At the r²SCAN+D3(BJ) level, Ge6Si6SeN15 [R3] (remark: doubtful) shows a largest local magnetic moment (spin contribution) of 0.026 μ_B.
At the DFT (PBEsol) level, substitutional nickel on the cobalt site (Ni(Co)) (site 6 of 7) in Ir3Co7 [P3m1] (14.3% Ni-doped) shows a largest local magnetic moment (spin contribution) of 1.679 μ_B.
In the lab, CoCl2 (R-3m) shows an ordered moment of 3.1 μB (rhombohedral, for Co, neutron diffraction). At the LDA+U level, CdCl2-type cobalt dichloride (remark: doubtful: the run may have ended in a false, metastable or unconverged electronic or spin state) shows a largest local magnetic moment (spin contribution) of 2.509 μ_B.
In experiments on CuCrO2 (R-3m), the ordered moment is 2.8 μB (single crystal, for Cr, 5 K, neutron diffraction). According to PW91, copper(I) chromite [C2/m] has a largest local magnetic moment (spin contribution) of 2.589 μ_B.
According to r2SCAN meta-GGA, post-perovskite calcium iridate (remark: doubtful) has a largest local magnetic moment (spin contribution) of 0.430 μ_B.
According to r2SCAN meta-GGA, the (11-20) surface of NiFe [P-6m2] (4.9 Å film) has a largest local magnetic moment (spin contribution) of 3.129 μ_B.
At the DFT-LDA level, the (10-10) surface of HfFeGe [P-62m] (5.6 Å film) (remark: doubtful) shows a largest local magnetic moment (spin contribution) of 1.801 μ_B.
At the DFT-LDA level, a FeCoNi(100) slab [C2/m] (11.9-Å-thick slab) shows a largest local magnetic moment (spin contribution) of 1.693 μ_B.
At the r²SCAN+rVV10 level, neutral tungsten on the nickel site (W(Ni)) in nickel(II) tungstate [P2/c] (supercell of 24 atoms) (remark: not the ground state; doubtful: the result may have an error that comes from the set-up or the analysis) shows a largest local magnetic moment (spin contribution) of 1.559 μ_B.
According to r2SCAN meta-GGA, manganese(II) chromite [F-43m] has a largest local magnetic moment (spin contribution) of 3.974 μ_B.
Experiment gives CoFe (Pm-3m) an ordered moment of 3.05 μB (ordered CsCl type, for Fe, approximate). According to DFT (PBEsol), B2 CoFe [Pm-3m] has a largest local magnetic moment (spin contribution) of 2.762 μ_B.
According to DFT (PBEsol), Lu2MnS4 [Fd-3m] has a largest local magnetic moment (spin contribution) of 4.217 μ_B.
According to r2SCAN meta-GGA, substitutional gallium on the germanium site (Ga(Ge)) in GeSiS4 [I-4] (sublattice concentration 1/5) has a largest local magnetic moment (spin contribution) of 0.073 μ_B.
According to rev-vdW-DF2, a 2D form of MnNiCl2I2 [Cm] (layer number N = 1) has a largest local magnetic moment (spin contribution) of 4.347 μ_B.
According to PBE+U, an elpasolite Rb2NaCoF6(110) slab (6.1-Å-thick slab) has a largest local magnetic moment (spin contribution) of 3.290 μ_B.
According to DFT (PBE), a CdMnTe2(11-20) slab [R3m] (6.9-Å-thick slab) (remark: not the ground state) has a largest local magnetic moment (spin contribution) of 4.302 μ_B.
At the DFT (PBEsol) level, EuAg2Au3 [P6/mmm] shows a largest local magnetic moment (spin contribution) of 6.580 μ_B and a ΔH_mix relative to EuAu5 (P6/mmm) and EuAg5 (P6/mmm) of -12.51 meV/atom.
At the BLYP level, neutral sulfur on the lead site (S(Pb)) in galena (lead sulphide) (supercell of 32 atoms) shows a largest local magnetic moment (spin contribution) of 0.537 μ_B.
According to BLYP, a TiVO4(010) slab [Cmmm] (6.5-Å-thick slab) has a largest local magnetic moment (spin contribution) of 0.974 μ_B.
According to optB86b-vdW, a C40 chromium disilicide(0001) slab [P6_222] (4.2-Å-thick slab) has a largest local magnetic moment (spin contribution) of 1.591 μ_B.
According to DFT (PBE), a neutral titanium vacancy defect (Vac(Ti)) (6-fold site) in titania-B (supercell of 36 atoms) has a largest local magnetic moment (spin contribution) of 0.646 μ_B.
According to r²SCAN+D3(BJ), the (110) surface of Cs2MoTlF6 [Fm-3m] (6.8 Å film) has a largest local magnetic moment (spin contribution) of 1.642 μ_B.
According to DFT (PBE), substitutional nitrogen on the oxygen site (N(O)) (next to 1 Ti and 1 Zr) in Ba2ZrTiO6 [P4mm] (8.33% N-doped) (remark: doubtful) has a largest local magnetic moment (spin contribution) of 0.485 μ_B.
According to DFT (PBEsol), a EuZn2P2(11-20) slab [P-3m1] (6.0-Å-thick slab) has a largest local magnetic moment (spin contribution) of 6.758 μ_B.